Measurements on unstrained GeI2 (P-3m1) find a band gap of 2.59 eV (optical measurement). Within mBJ, CdI2-type GeI2 (P-3m1) (-0.75% biaxial strain in the (0001) plane) is found to have a theoretical band gap Eg of 2.45 eV.
AsGa4NP2 (Pmm2, #25) was studied in PBEsol, where its theoretical band gap Eg equals 0.00 eV.